DFT results

Formula & Space group & System & Theory & Remark & Result & measured \\
\hline
TlAgSe & #62 & - & r²SCAN+rVV10, averaged at 300 K & - & avg. m_h* 0.62 m_0 & - \\
Cd₂SbI & #166 & - & r²SCAN+rVV10 & - & heat of formation -0.21 eV atom⁻¹ & - \\
AgSbI4 & C2/m & - & r²SCAN & - & electron effective mass 0.52 m_0 & - \\
Li2Se2 & P63/mmc & - & r²SCAN & - & net spin moment 0.00 μB/atom & - \\
CaNbO₃(OH) & #4 & - & PBEsol & - & V/N 11.4 A^3/atom & - \\
SbOF (antimony(III) oxide fluoride) & #11 & - & r²SCAN+D4 & - & net spin moment 0.00 μB/atom & - \\
L10 TiGa & - & - & phonons alone in PBEsol, at 300 K & - & electron MFP at 300 K 6.7 nm & - \\
Li₆O₂(O₂) & #144 & - & r²SCAN & - & shear elastic modulus 39 GPa; Young's modulus 98.7 GPa & - \\
ScSn2 & I41/amd & - & r²SCAN, for the best-conducting or the mean polarisation & - & first plasmon energy E_p (best-conducting or mean polarisation) 14.55 eV & - \\
ThSn & #225 & - & r²SCAN+rVV10 & - & net spin moment 0.00 μB/atom & - \\
NiHg & #221 & - & PBEsol & - & ω_log 8.9 meV; λ⟨ω²⟩ 35 meV² & - \\
SrCa₂Pd & #63 & wavelength: 532, thickness: 10 & PBEsol, for the best-conducting or the mean polarisation & - & first plasmon energy E_p (best-conducting or mean polarisation) 5.71 eV & - \\
Nd₄Hf₃O₁₂ & #2 & temperature: 300 & Boltzmann equation in PET-OMat, on a structure that the potential relaxed and DFT didn't & - & κ_C/(κ_P + κ_C) at 300 K (phonon BTE, ML potential) 11 %; Γ_4ph/Γ_total of heat-carrying modes (300 K, BTE, ML potential) 6 %; MLIP-BTE mean free path Λ_50 at 50% thermal conductivity accumulation at 300 K 37.0 nm & - \\
LiZnAs & Pnma & - & HSE06+D3 & - & theoretical band gap 1.06 eV & LiZnAs (F-43m): band gap = 1.5 eV (direct) \\
MgHfCr₄Ga₂ & #123 & - & r²SCAN+rVV10 & - & largest atomic magnetic moment 3.49 Bohr magnetons; saturation magnetisation μ_0M_s 0.00 T; E(lowest non-FM order) − E(FM) -445 meV per magnetic atom & - \\
NaUTeO₆ & #12 & - & r²SCAN & - & V/N 17.9 A^3/atom & - \\
CaRhZnH & P-6m2 & - & a learned potential, which relaxed it where DFT didn't & - & MLIP-relaxed volume 15.25 A^3/atom; MLIP formation energy of the MLIP-relaxed structure -0.443 eV atom⁻¹; MLIP hull distance at the MLIP-optimized geometry 86 meV atom⁻¹ & - \\
NaAgTe & #62 & - & r²SCAN+rVV10 & - & heat of formation -0.64 eV atom⁻¹ & - \\
Li₃Pt₂Bi₂ & #160 & - & r²SCAN+rVV10, from the optical spectrum & - & Drude plasma frequency 5.88 eV & - \\
NaCdSb₃O₆ & #143 & - & G0W0 from r²SCAN & - & smallest direct quasiparticle gap from G0W0 on top of r2SCAN 3.19 eV; ΔE_g (direct minus fundamental, G0W0 from r²SCAN) 0.00 eV & - \\
ThBeC & #63 & - & r²SCAN+rVV10 & - & heat of formation -0.32 eV atom⁻¹ & - \\
Yb₃Rh₃Ga₈ & #71 & - & r²SCAN & - & crystallographic density D_x 9.25 g/cc; energy relative to the most stable decomposition products 42 meV atom⁻¹; cohesion energy 3.92 eV atom⁻¹; DOS(E_F) 0.72 per eV per atom & - \\
SiO₂ (silicon(IV) oxide) & #191 & - & HSE06 & without LO-TO splitting & highest optical phonon frequency at Γ 1235 cm⁻¹ & SiO2 (P42/mnm): highest zone-centre phonon = 966.2 cm⁻¹ (Raman) \\
CsAu₃S₂ & #164 & - & DD-r²SCANH with spin-orbit coupling & - & theoretical band gap 2.88 eV & - \\